{"formula": "In₃TaO₄", "sg": "Imm2, No. 44", "xc": "MS1", "calculated band-gap energy [eV]": 1.40}
{"formula": "Sr₂CoCuP₂", "sg": "P6̄m2, No. 187", "case": "neutral point defect Va_{P} (next to 3 Cu), periodic cell with 24 atoms", "xc": "PBEsol+DMFT", "maximum dynamically screened moment of a d shell in the paramagnetic state [μ_B]": 0.610, "highest instantaneous on-site magnetic moment of the d electrons [μ_B]": 1.461}
{"formula": "NaAlPb₂O₆", "sg": "R3, No. 146", "case": "neutral point defect Va_{Pb} (site 1 of 2), periodic cell with 40 atoms", "xc": "DFT-PBEsol", "calculated widest gap in the density of states around E_F [eV]": 0.577, "calculated energy separation between the highest filled and lowest empty states [eV]": 0.000}
{"formula": "TiSe₂ (titanium(IV) selenide)", "sg": "Fd3̄m, No. 227", "case": "(001)-oriented surface, thickness t = 10.0 Å", "xc": "DFT-PBEsol", "γ_surf [J/m²]": 0.46}
{"formula": "Y₃Pt₂Si₃", "sg": "Cmcm, No. 63", "case": "point defect Al_{Si} (9-fold site), on 1 of 18 sublattice sites", "xc": "DFT (r2SCAN)", "lattice parameter along the a axis [Å]": 4.266, "b-axis lattice constant [Å]": 10.36, "c-axis lattice parameter [Å]": 14.24, "average bond length at the dopant site (2 nearest neighbors) [Å]": 2.571, "relative variation of the volume per atom [%]": 0.460}
{"formula": "CaLa₂Ru", "sg": "C2/m, No. 12", "case": "(100)-oriented surface, thickness t = 12.6 Å", "xc": "HSE12", "calculated band-gap energy [eV]": 0.00}
{"formula": "CsPbBr₃ (caesium lead bromide)", "sg": "Cmcm, No. 63", "case": "(100)-oriented surface, thickness t = 4.5 Å", "xc": "hybrid DFT (HSE06)", "E_vac − E_VBM [eV]": 6.37, "expt.": "CsPbBr3 (Pnma): ionisation energy = 5.8 eV (film)"}
{"formula": "ordered Mg₀.₅Cd₀.₅Te", "sg": "Pmn2₁, No. 31", "case": "(110)-oriented surface, thickness t = 11.9 Å", "xc": "vdW-DF-cx", "E_vac − E_VBM [eV]": 5.64}